Computed values

We ran MACE-MPA-0 (machine-learned potential) on cubic AlSb and found that its atomic volume is 30 Å3/atom. Experiment gives it a volume of 28.86 Å³/atom (diffraction).
We ran DFT (PBEsol) on orthorhombic Pd2SeO (Fmmm, No. 69) (remark: doubtful) and found that its density of states N(E) averaged over approximately E_F ± 0.4 eV is 0.412 states/eV per atom.
When the (001) surface of rutile MgF2 (P42/mnm) (7.7 Å film) is calculated with HSE06@PBE, the VBM depth below vacuum is 9.7 eV.
When PtPdNi2Ge4 (Pm) is calculated with DFT (PBEsol), the mean bond length at the Ge site for 6-fold coordination is 2.491 Å.
We ran DFT (PBEsol) on a neutral O vacancy (next to 1 Hf and 1 Ti) in orthorhombic Ba3HfTi2O9 (Cmm2, No. 35) (30 atoms per supercell) (remark: doubtful: the moment doesn't fit the electron count, so bands are partly filled on this k-mesh) and found that its M_tot per cell is 1.054 μB and its largest on-site spin moment is 0.099 μB.
When the (11-20) surface plane of rhombohedral ScAlN2 (R-3m, No. 166) (thickness t = 7.6 Å) is calculated with SCAN, the VBM depth below vacuum is 3.8 eV.
When MgP2O6 (C2/m) is calculated with DFT (r2SCAN), the enthalpy of formation is -2.3 eV/atom.
We ran PBE+D3 on orthorhombic Cd2Zn2TeSe3 (Fmm2, No. 42) and found that its m_e* is 0.06 m₀.
When rhombohedral NiSnBr6 (R3, No. 146) is calculated with rev-vdW-DF2, the lattice constant a is 6.513 Å, the length of lattice vector c is 18.47 Å, the crystal density is 4.823 g/cc, the mean distance to the closest neighbouring atom is 2.555 Å and the mean layer spacing is 6.155 Å.
We ran r2SCAN+rVV10 on an isolated sheet of hexagonal InGaTe2 (P63mc, No. 186) (layer number N = 1) (remark: doubtful) and found that its conduction band minimum below the vacuum level is 3.8 eV.
We ran LAK on monoclinic Ru4Co2CuNiAl4 (C2/m, No. 12) and found that its total magnetic moment per atom is 0.4 μB/atom.
We ran vdW-DF on a neutral Mo vacancy (site 2 of 2) in NbWMo2Se8 (Pmm2) (24-atom cell) and found that its density of states N(E) averaged over approximately E_F ± 0.4 eV is 0.631 states/eV per atom.
When a neutral In-on-Al antisite in In3AlO6 (R3) (40-atom cell) is calculated with DFT (PBE), the average outward breathing displacement of the defect's nearest neighbours is 0.177 Å and the max. displacement of host atoms is 0.218 Å.
When trigonal In6Al5GaS6Se6 (P31m, No. 157) is calculated with PET-OMat-S+D3(BJ) (machine-learned potential), the bulk modulus K is 32 GPa.
We ran DFT (r2SCAN) on a neutral O interstitial defect in monoclinic HfZr5N6 (P2/m, No. 10) (pure-element reservoirs, 24-atom supercell) and found that its E_form is -0.6 eV.
We ran hybrid DFT (HSE06) on a Sb substitutional on Si (site 1 of 2) in rhombohedral MgZnSi2O6 (R3, No. 146) (substituted fraction x = 1/8) and found that its calculated maximum gap around the Fermi energy is 3.469 eV, its calculated HOMO-LUMO energy gap ΔE_HL is 1.202 eV, its M_tot per cell is 1 μB and its largest on-site spin moment is 0.157 μB.
When the (010) surface plane of monoclinic Ba2LaSbO6 (C2/m, No. 12) (thickness t = 12.1 Å) is calculated with PBE+D3(BJ), the VBM depth below vacuum is 4.6 eV.
When the (110) surface plane of 3C-SiC (9.3 Å slab, dangling bonds saturated with H) is calculated with DFT (PBEsol), the conduction band minimum below the vacuum level is 3.2 eV.
When the (100) surface plane of orthorhombic MgZnO2 (Pmmn, No. 59) (thickness t = 7.6 Å) is calculated with rigid-ion Morse (force field), the surface energy γ is 2.0 J m-2.
We ran DFT (PBE) on the (010) surface plane of monoclinic ScInS3 (Cm, No. 8) (thickness t = 5.7 Å) and found that its VBM depth below vacuum is 5.8 eV.
We ran LDA+SOC on an isolated sheet of Pt3S3TeSe2 (remark: doubtful: it includes the strain energy of another functional's geometry) and found that its enthalpy of formation is -0.3 eV/atom.
When a neutral O vacancy (site 1 of 3) in orthorhombic TiO2 (C2221, No. 20) (36 atoms per supercell) is calculated with HSEsol, the calculated maximum gap around the Fermi energy is 3.003 eV and the calculated HOMO-LUMO energy gap ΔE_HL is 1.784 eV. In the lab, undoped TiO2 (phase not stated) shows a band gap of 3.0 eV (bulk).
When monoclinic ScIn2Al2GaN6 (Cm, No. 8) is calculated with DFT (PBE), the enthalpy of formation is -0.7 eV/atom.
We ran DFT (PBE) on TiGaSb (Fdd2) and found that its lattice constant a is 5.354 Å, its unit-cell parameter b is 9.311 Å, its length of lattice vector c is 9.057 Å, its crystal density is 7.043 g/cc, its mean distance to the closest neighbouring atom is 2.766 Å and its minimum nearest-neighbour distance is 2.754 Å.
When a neutral N vacancy (site 1 of 4) in MgZnSi2N4 (P21) (32-atom cell) is calculated with DFT (PBE), the max. displacement of host atoms is 0.145 Å.
When TiAu3 (I4/mmm) is calculated with DFT (PBE), the density of states N(E) averaged over approximately E_F ± 0.2 eV is 0.755 states/eV per atom, the ⟨v_F⟩ is 3.513 10⁵ m/s, the spin polarization near the Fermi level is 8.24 % and the largest on-site spin moment is 0.224 μB.
We ran optB88-vdW on hexagonal Hf3AsPS3 (P-6, No. 174) and found that its density of states N(E) averaged over approximately E_F ± 0.4 eV is 0.188 states/eV per atom.
When orthorhombic W2MoSi6 (C222, No. 21) is calculated with hybrid DFT (HSE06), the calculated band gap is 0.4 eV.
We ran revPBE on the (010) surface plane of monoclinic Ga3AlP2As2 (Cm, No. 8) (thickness t = 7.9 Å) (remark: doubtful: it includes the strain energy of another functional's geometry) and found that its surface energy γ is 0.6 J m-2.
When the (100) surface plane of orthorhombic TiIrO4 (Cmmm, No. 65) (thickness t = 6.4 Å) is calculated with rev-vdW-DF2+U, the density of states N(E) averaged over approximately E_F ± 0.2 eV is 0.514 states/eV per atom.
When monoclinic TaW3Ag (Cm, No. 8) is calculated with PET-OMAD-S (machine-learned potential), the enthalpy of formation is 0.3 eV/atom.
When rhombohedral AlGaPAs (R3m, No. 160) is calculated with PBE+D3(BJ), the atomic volume is 22 Å3/atom.